Simulation summary

InGa4P4Sb in Cm by evGW0@r2SCAN -> calculated bandgap 1.6 eV
Au₃NbSe₂STe in Cm by MS1 -> CBM effective mass 0.23 m0
Y₃GeSe₂ in C2/m by DFT-HSE06 -> atomic volume 24 Å³/atom
W3SiGe5 in C2, +5.4% shear strain between [001] and [010] by SG4 -> energy relative to the unstrained structure 14.15 meV/atom, shear component of the stress tensor 5.740 GPa
HgB₂C₈N₈ in P-3m1 by HSE06+D3(BJ) -> atomic volume 16 Å³/atom
MoRu₂Ni₂ in I4mm, +4.5% shear, axes [001] and [110] by DFT-PBEsol -> lowest zone-center optical phonon frequency (negative if imaginary) 110.8 1/cm
AgLaPtAu in R3m by DFT-PBEsol -> second-order elastic constant C13 69.91 GPa, second-order elastic constant C33 113.5 GPa, second-order elastic constant C44 29.05 GPa, polarization-averaged intraband plasma energy 4.504 eV, basal-plane Drude plasma energy ħω_p 5.060 eV, Drude ħω_p (c-axis component) 3.108 eV
LaTaO4 in C2/m by r2SCAN+D3(BJ)-ATM -> calculated E_g (direct) 4.676 eV
V₄Pt in R-3m by DFT-PBEsol -> DOS near E_F (about ±0.2 eV) 0.992 states/eV per atom, G_H 89.52 GPa, Hill Young's modulus E_H 237.6 GPa, second-order elastic constant C11 337.6 GPa, second-order elastic constant C12 197.5 GPa, second-order elastic constant C13 157.6 GPa
Li₃NbS₄ in P-43m by DFT-PBEsol (remark: without LO-TO splitting) -> highest phonon wavenumber at q = 0 (without LO–TO splitting) 482 1/cm
Pb₂Hg₃Te₅ in I-4m2, using the Cd₂Hg₃Te₅ cell parameters by SevenNet-l3i5 (machine-learned potential) (remark: without LO-TO splitting) -> highest phonon wavenumber at q = 0 (without LO–TO splitting) 136 1/cm
Sr₂Ca₄TeSe₅ in C2, +3.38% shear, axes [100] and [010] by GW (G0W0 from r2SCAN) -> calculated bandgap 3.6 eV
2H-tungsten diselenide in P6₃/mmc by GFN1-xTB (tight binding) (remark: doubtful: it relaxed to a cell whose proportions differ from the given one's by over 8%) -> atomic volume 19 Å³/atom; vs measured: volume = 20.26 Å³/atom (diffraction)
orthorhombic silicon disulfide, -0.75% axial strain in the [010] direction by PBEsol+D3(BJ) (remark: doubtful: it relaxed to a cell whose proportions differ from the given one's by over 8%) -> atomic volume 22 Å³/atom; vs measured: unstrained SiS2 (Ibam): volume = 24.96 Å³/atom (diffraction)
KYSe₂ in R3m by DFT-r2SCAN -> ρ 4.047 g cm⁻³, average nearest-neighbor distance ⟨d_NN⟩ 2.987 Å, a-axis length 4.175 Å, c-axis lattice parameter 23.32 Å, average nearest-neighbor distance at the 3-coordinate Se site 2.887 Å
Cu₂HgGeSSe₃ in Cm, at p = 2 GPa by MS2 (remark: doubtful: the gap is so narrow that the bands may be crossed or inverted) -> calculated E_g (direct) 0.069 eV
ordered MgHf₀.₅Ti₀.₅O₃ in R3, [0001] axis strained by +1.5%, remaining dimensions unchanged by DFT-PBEsol -> calculated bandgap 3.6 eV
MnTa₂O₆ (manganese tantalate) in C2/m, using the MnV₂O₆ cell parameters by GW (G0W0 from r2SCAN) -> calculated bandgap 3.2 eV
CaYPt₂ in P4/mmm, -1.5% axial strain in the [001] direction by DFT-r2SCAN -> a-axis length 3.498 Å, c-axis lattice parameter 6.866 Å, ρ 10.26 g cm⁻³, average nearest-neighbor distance ⟨d_NN⟩ 2.980 Å, minimum distance from Pt to its nearest neighbors 2.947 Å, longest center-to-vertex distance in the Pt coordination polyhedron 3.659 Å
SrPtSb₂ in Cmmm by PET-OMAD-S (machine-learned potential) -> lowest zone-center optical phonon frequency (negative if imaginary) 51.79 1/cm
Ta₄Nb₄NiPd₃ in I4mm by MACE-MPA-0 (machine-learned potential) -> speed of sound (shear waves, polycrystal) 2.357 km s⁻¹, θ_D^el 308.2 K
CoSi in Pnma by MACE-MPA-0 (machine-learned potential) (remark: without LO-TO splitting) -> highest phonon wavenumber at q = 0 (without LO–TO splitting) 377 1/cm; vs measured: CoSi (B20 cubic, P213): highest zone-centre phonon = 423.4 cm⁻¹ (single crystal, 40 K, inelastic neutron scattering)
ordered In₀.₈Ga₀.₂N in R3m by PET-MAD-S 1.6 (machine-learned potential) -> atomic volume 15 Å³/atom
Sr₃ZnGa₃Si₂ in P-62m by revTPSS -> atomic volume 23 Å³/atom
La₂ScAlO₆ in R-3 by DFT (LDA) (remark: doubtful: it includes the strain energy of another functional's geometry) -> enthalpy of formation -3.7 eV/atom
cristobalite-type AlPO4 in I-4, +2.25% uniaxial strain along [100], other dimensions held by PET-MAD-S 1.6 (machine-learned potential) -> energy relative to the unstrained structure 1.884 meV/atom, uniaxial stress σ (positive in tension) 1.709 GPa
LiAg4Cl5 in I4/m by DFT-PBEsol (remark: without LO-TO splitting) -> highest phonon wavenumber at q = 0 (without LO–TO splitting) 204 1/cm
NiCu in Pmma by mBEEF -> DOS near E_F (about ±0.2 eV) 0.935 states/eV per atom, avg. Fermi velocity v_F 2.786 10⁵ m/s
InGaS₂Se in Cmc2₁, [010] axis strained by -2.25%, remaining dimensions unchanged by r2SCAN+D3(BJ) -> average nearest-neighbor distance ⟨d_NN⟩ 2.349 Å, minimum distance from S to its nearest neighbors 2.228 Å, longest center-to-vertex distance in the S coordination polyhedron 2.705 Å
GeSi₅C₅Sn in P3m1, ε_biax = -0.8% in the (0001) plane by DFT-HSE06 -> calculated bandgap 0.0 eV
Ca₅As₅P₃ in Cm by DFT-r2SCAN -> m_h* (harmonic average over directions) 0.606 m0, ω_max(Γ) of the simulation cell 456.2 1/cm, mixing enthalpy with respect to C2/m Ca₅P₈ and C2/m Ca₅As₈ -16.79 meV/atom
ordered Zr₀.₅Ti₀.₅S₁.₅Se₀.₅ in Cm by DFT (LDA) -> atomic volume 20 Å³/atom